Calculated properties

| Crystal | Space group | Case | expt. | Functional | Remark | Result |
|---|---|---|---|---|---|---|
| 4H-SiC | - | Si-site Sb (SbSi) (site 2 of 2), substitution level 1/16 | - | PBEsol | doubtful | energy of substitution 4.53 eV |
| gallium arsenide (GaAs) | - | (110) surface, 10.1 Å thick | surface energy = 0.86 J/m² (zinc-blende, (110) face) | r²SCAN | - | γ_surf 0.73 J/m^2 |
| SbSI | Pnma | - | band gap = 1.89 eV (paraelectric orthorhombic Pnma, single crystal, 300 K, optical absorption spectroscopy) | HSE06@PBE | - | calculated band-gap energy 2.24 eV |
| lanthanum nickel germanide (LaNi2Ge2) | I4/mmm, tetragonal | (100) surface, 6.2 Å thick | - | r²SCAN | - | work function φ 3.81 eV |
| CaCoNiAs2 | I-4m2 | - | - | MACE-MPA-0 (machine-learned potential) | - | lowest optical phonon frequency at Γ (imaginary shown as negative) 56.89 cm-1 |
| Hf2ZrCN2 | P3m1 | neutral Hf vacancy (next to 3 C and 3 N), 24-atom cell, from the pure elements | - | PET-OMat-S (machine-learned potential) | - | formation enthalpy 4.67 eV |
| intermetallic YCu2 | Imma, orthorhombic | - | - | r²SCAN | - | ΔE_f -0.26 eV atom⁻¹ |
| Hf3SSe2Te3 | - | neutral vacant Te site (VTe) (site 2 of 3) in a sheet, 27-atom host supercell | - | PBEsol | doubtful | work function φ 4.60 eV |
| nickel mercury silicide (Ni2HgSi) | P4/mmm, tetragonal | (110) surface, 4.0 Å thick | - | PBE | - | DOS near E_F (about ±0.2 eV) 0.621 states/eV per atom |
| PbSi2Ge3 | Cm | - | - | PET-OMat-S (machine-learned potential) | - | atomic volume 25.0 Å³/atom |
| intermetallic PdNi2 | P-3m1, trigonal | neutral Ni-on-Pd antisite (NiPd), 27-atom host supercell | - | PBE | - | DOS near E_F (about ±0.4 eV) 1.511 states/eV per atom; spin polarization around the Fermi energy -67.96 %; M_tot per cell 16.03 Bohr magnetons; max. atomic spin moment m_s 0.768 Bohr magnetons |
| PtSnS2Se2 | C2/m, monoclinic | - | - | LDA | doubtful: the gap is so narrow that the bands may be crossed or inverted | calculated band-gap energy 0.12 eV |
| AgCuBr2 | R3m | - | - | PBE | - | ΔE_f -0.36 eV atom⁻¹ |
| orthorhombic tridymite (SiO2) | C2221, orthorhombic | (110) surface, 4.4 Å thick | - | PBE | - | average distance from each atom to its closest neighbor 1.648 Å; slab thickness d between the centres of the outermost atoms 2.290 Å; minimum nearest-neighbour distance 1.629 Å |
| Hg3STe2 | P3m1, trigonal | neutral Hg-on-S antisite (HgS), 24-atom simulation cell, with respect to the elemental phases | - | PBE | - | formation enthalpy 0.84 eV |
| HgTe | F-43m | - | volume = 33.70 Å³/atom (diffraction) | LDA | - | atomic volume 33.9 Å³/atom |